First-principles data

## SiGeP2Br2 (space group C2)
rev-vdW-DF2 results
computed E_g: 0.68 eV

## alpha-vanadia (space group Pmmn), (010) facet, 11.6 Å film
PBE+U results
conduction band minimum below the vacuum level: 4.92 eV
experiment: V2O5 (Pmmn): electron affinity 6.46 eV

## β-trisilicon tetranitride (space group P63/m), Ge_Si center, 1 in 12
DFT-PBE results
unit-cell parameter a: 7.703 Å
cell length c: 2.940 Å
mean distance between the dopant and its 4 nearest neighbours: 1.833 Å
relative variation of the volume per atom: 1.447 %

## Cd3S2Se (space group P-3m1)
PET-OMAD-S (machine-learned potential) results
volume: 20.6 Å^3/atom

## copper monoxide (space group P63mc), (10-10) facet, 5.4 Å film
DFT (LDA) results
computed E_g: 0.00 eV

## zinc monoxide (space group P42/mnm), (100) facet, 8.3 Å film
PBE0@PBE results
conduction band minimum below the vacuum level: 3.77 eV
experiment: ZnO (P63mc): electron affinity 4.35 eV (approximate)

## nickel monoxide (space group R-3m), Al_Ni center, 1 in 14
PBEsol+U results
remark: doubtful: the moment doesn't fit the electron count, so bands are partly filled on this k-mesh
net magnetic moment of the simulation cell (spin only): 1.48 Bohr magnetons
largest local spin magnetic moment μ_spin: 1.612 Bohr magnetons

## normal spinel magnesium gallium oxide, neutral V_Ga center, 28-atom cell, from the pure elements
DFT-PBE results
ΔE_f: 8.85 eV

## B2 VFe, (110) facet, 12.2 Å film
DFT-PBE results
remark: doubtful
work function Φ: 4.46 eV

## ScTaC2 (space group R-3m), S_C center, 1 in 14
BLYP results
N(E) within ~0.4 eV of E_F: 0.163 states/eV per atom

## zinc-blende germanium carbide, Al_Ge center, 1 in 16
DFT-r2SCAN results
unit-cell parameter a: 4.573 Å
mean distance between the dopant and its 4 nearest neighbours: 1.999 Å
relative variation of the volume per atom: 0.123 %

## WMo5 (space group C2/m), (100) facet, 15.4 Å film
DFT-r2SCAN results
work function Φ: 4.09 eV

## NaTl, (001) film, about 8 Å thick
DFT-PBEsol results
work function Φ: 3.03 eV

## R8 elemental silicon (space group R-3), As_Si center (site 1 of 2), 1 in 32
DFT-r2SCAN results
unit-cell parameter a: 9.428 Å
cell length c: 5.678 Å
mean distance between the dopant and its 4 nearest neighbours: 2.450 Å
relative variation of the volume per atom: 0.561 %

## Al2NP (space group P3m1), (11-20) facet, 3.5 Å film
DFT-r2SCAN results
remark: doubtful: it includes the strain energy of another functional's geometry
surface energy σ: 0.44 J m-2

## 2H-tungsten(IV) telluride (space group P63/mmc), 2D form, 1 layer
GLLB-SC results
hole effective mass (harmonic mean over directions): 0.385 m₀

## rhombohedral graphite (C) (space group R-3m), neutral C vacancy, 32-atom cell
DFT (LDA) results
remark: doubtful: the moment doesn't fit the electron count, so bands are partly filled on this k-mesh
net magnetic moment of the simulation cell (spin only): 0.724 Bohr magnetons
largest local spin magnetic moment μ_spin: 0.158 Bohr magnetons

## AlNb2 (space group P63/mmc), (11-20) facet, 9.3 Å film
DFT-PBEsol results
computed E_g: 0.00 eV
experiment: bulk AlNb2 (P42/mnm): band gap 0 eV (a metal, no gap)

## Mg4Zn3O7 (space group R-3m)
DFT-PBE results
unit-cell parameter a: 3.031 Å
cell length c: 52.02 Å

## chromium silicon tritelluride, 2D form
DFT-HSE06 results
largest local spin magnetic moment μ_spin: 3.446 Bohr magnetons

## beta-tungsten silicide
WC results
remark: doubtful: it includes the strain energy of another functional's geometry
formation energy per atom: -0.33 eV atom⁻¹
experiment: WSi2 (I4/mmm): formation enthalpy -22.2 kcal/mol, or -0.321 eV/atom (298 K, listed as formation energy)

## ordered In0.5Ga0.5Sb (space group P3m1)
DFT-r2SCAN results
remark: without LO-TO splitting
top zone-centre optical mode: 207 cm-1

## RuCuAl4 (space group P4/nmm), (100) facet, 4.1 Å film
PBE+rVV10L results
N(E) within ~0.2 eV of E_F: 0.606 states/eV per atom

## ordered Ge0.4Si0.6 (space group C2/m), As_Ge center (next to 1 Ge and 3 Si), 1 in 12
rev-vdW-DF2 results
remark: doubtful: it includes the strain energy of another functional's geometry
energy of substitution: 0.64 eV

## CdMg3Zn2Se6 (space group P3m1)
DFT (LDA) results
bulk modulus B: 57 GPa

## NbSiC2 (space group R3m), (11-20) facet, 9.6 Å film
DFT-PBE results
work function Φ: 3.93 eV

## GeSb2Se2Te2 (space group R3m), sheet, 2 layers
r2SCAN+rVV10 results
remark: doubtful
conduction band minimum below the vacuum level: 4.62 eV

## Al3GaP2As2 (space group Pm)
DFT-PBEsol results
highest Γ-point phonon frequency of the simulation cell: 424.1 cm-1
mixing energy relative to Al2PAs and Ga2PAs in the Pmc21 structure: 1.888 meV per atom

## ordered W0.5Mo0.5O3 (space group P4mm), Ta_W center, 1 in 4
rev-vdW-DF2 results
remark: doubtful: it includes the strain energy of another functional's geometry
energy of substitution: -0.88 eV

## marcasite-type copper diselenide, (010) facet, 12.5 Å film
DFT-PBE results
average nearest-neighbor distance: 2.442 Å
z_max − z_min of the slab's atomic positions: 11.18 Å
smallest interatomic separation: 2.402 Å

## MnCoPdNi (space group Pmm2)
DFT-PBEsol results
volume: 12.2 Å^3/atom

## Tl3Br2I (space group P-6m2), (11-20) facet, 9.1 Å film
WC results
conduction band minimum below the vacuum level: 2.85 eV